rhombohedral Al7Cu2Y3(11-20) slab in R-3m by r2SCAN meta-GGA => electron work function 4.06 eV
Nb5Ge4 in Pnma, (010) surface by DFT (PBEsol) => electron work function 4.72 eV
tetragonal Bi2Li2Sr(1 1 0) slab in P4/nmm by r²SCAN+rVV10 => electron work function 3.93 eV
Sc2BiO in P4/nmm by DFT (PBEsol) => resistivity of a square wire of width 8 nm at 300 K 42.2 micro-ohm cm
monoclinic CdRhSr in P21/c by Meep, on r²SCAN => wire grid polariser extinction ratio (ER) at 365 nm 21.5 dB, TM transmittance of the wire grid at 365 nm 65 %
trigonal CEr2N2O2 in P-3m1 by optB86b-vdW => E_f -2.35 eV atom⁻¹
beta-GaS by rev-vdW-DF2 => crystallographic density D_x 3.85 g cm⁻³, energy relative to the most stable decomposition products -91 meV atom⁻¹; vs measured: density 3.86 g/cm³ (hexagonal (lamellar))
monoclinic Bi2In2Sn5 in C2/m by r²SCAN+rVV10 => width of the energy window where the principal components of Re ε differ in sign 0.00 eV, C*_ab 1, CIELAB L* 91.8, a* (+ red, − green) 0.00, CIE 1976 colour parameter b* -1, lowest plasma energy ħω_p over all polarisations 5.39 eV
NbO(PO4) in Cc, (201) surface by r2SCAN meta-GGA => γ_surf 1.09 J m-2
scheelite-type CaMoO4 by G0W0 with spin-orbit coupling => theoretical energy gap 5.95 eV; vs measured: band gap 3.79 eV (tetragonal scheelite, powder, UV-vis diffuse reflectance)
rhombohedral CuSb3Sn2(0001) slab in R3m by r²SCAN+rVV10 => γ_surf 0.42 J m-2
cubic CaCu3O12Sn4 in Im-3, temperature: 300, mass of: Ca, mass: 10.0 by Boltzmann equation in the hybrid HSE06, with Ca's mass set to 10 => phonon ⟨Γ/ω⟩ at 300 K (HSE06, BTE, modified mass for one element) 2.41 %, relative coherence contribution to the lattice thermal conductivity at 300 K (BTE, HSE06, mass of one element modified) 11.16 %, Γ_4ph/Γ_total of heat-carrying modes (300 K, BTE, HSE06, modified mass for one element) 12.1 %, 50% heat accumulation mean free path Λ_50 at 300 K from the Boltzmann transport equation (HSE06, mass substitution on one element) 29.4 nm
tetragonal CdMgTe4Zn2 in I-4, temperature: 300 by r²SCAN+rVV10 => largest eigenvalue of κ_lat (r2SCAN, phonon BTE, T = 300 K) 6.85 W m⁻¹ K⁻¹, isotopically pure average lattice thermal conductivity at 300 K (r2SCAN, BTE) 6.90 W m⁻¹ K⁻¹, proportion of heat-carrying phonon scattering due to four-phonon interactions in an r2SCAN BTE calculation at 300 K 19.6 %, phonon MFP at 50% of cumulative κ_L at 300 K from the Boltzmann transport equation with r2SCAN 229.1 nm, phononic thermal conductivity κ_ph parallel to the crystallographic a axis at 300 K from the BTE at the r2SCAN level 6.85 W m⁻¹ K⁻¹, lattice thermal conductivity along the b axis at 300 K (BTE, r2SCAN) 6.85 W m⁻¹ K⁻¹
cubic Li3NbS4 in P-43m by HSE06 hybrid DFT => theoretical E_g (direct) 4.06 eV
antiperovskite AlCY3, no spin by r2SCAN meta-GGA => E_f -0.54 eV atom⁻¹
HfCrSi in Pnma by r²SCAN, for the best-conducting or the mean polarisation (remark: above a zero of ε1 at 1.76 eV that is too damped to count) => lowest plasmon energy ħω_p (highest-conductivity or averaged polarization) 18.87 eV
hexagonal Ga2Mn6Sn4Zr(10-11) slab in P6/mmm by r2SCAN meta-GGA => electron work function 4.37 eV
monoclinic C2Sc2W in C2/m by r2SCAN meta-GGA => E_f -0.49 eV atom⁻¹
cubic TiV3(3 3 1) slab in Fm-3m by r2SCAN meta-GGA => electron work function 3.90 eV
spinel O4Rh2Zn(1 1 1) slab by r2SCAN meta-GGA (remark: may be polar) => γ_surf 1.82 J m-2
tetragonal Ca2Li2O10Ta3 in I4/mmm by r2SCAN meta-GGA => atomic volume 12.0 Å^3/atom; vs measured: volume 11.85 Å³/atom (diffraction)
ZnAs in Pbca by strained cells' levels (r²SCAN, without spin-orbit coupling) => CBM deformation potential E_def 2.6 eV
monoclinic Ag3Cl7Pb2 in Cm by r²SCAN+rVV10 => crystallographic density D_x 5.70 g cm⁻³, energy relative to the most stable decomposition products 11 meV atom⁻¹, cohesive energy of the solid 3.13 eV atom⁻¹
hexagonal AsMnRh in P-62m by r2SCAN meta-GGA => width of the energy window where the principal components of Re ε differ in sign 0.00 eV, C*_ab 1, CIELAB L* 75, a* (+ red, − green) 1, CIE 1976 colour parameter b* 0.0, lowest plasma energy ħω_p over all polarisations 2.32 eV
cubic Ni2Ti in Fd-3m by r2SCAN meta-GGA => atomic volume 12.2 Å^3/atom
L12 Pt3Sn in Pm-3m by MS2 => crystallographic density D_x 18.17 g cm⁻³, Fermi-level density of states 0.32 per eV per atom
cubic double perovskite Ba2MgO6W by r²SCAN+rVV10 => E_f -3.08 eV atom⁻¹
monoclinic CO2Sc3 in C2/c by r2SCAN meta-GGA => net magnetization 0.00 μ_B/atom
NiSi2 in Fm-3m by r2SCAN meta-GGA => width of the energy window where the principal components of Re ε differ in sign 0.00 eV, C*_ab 7, CIELAB L* 73, a* (+ red, − green) -1, CIE 1976 colour parameter b* -7, lowest plasma energy ħω_p over all polarisations 5.37 eV
Nb3TeI7 in R3m by HSE06 hybrid DFT => theoretical energy gap 1.23 eV
tetragonal N5Sc4Ti in I4/mmm by r2SCAN meta-GGA => E_f -2.12 eV atom⁻¹
zinc-blende AlAs in F-43m by HSEsol => atomic volume 22.6 Å^3/atom; vs measured: volume 22.67 Å³/atom (diffraction)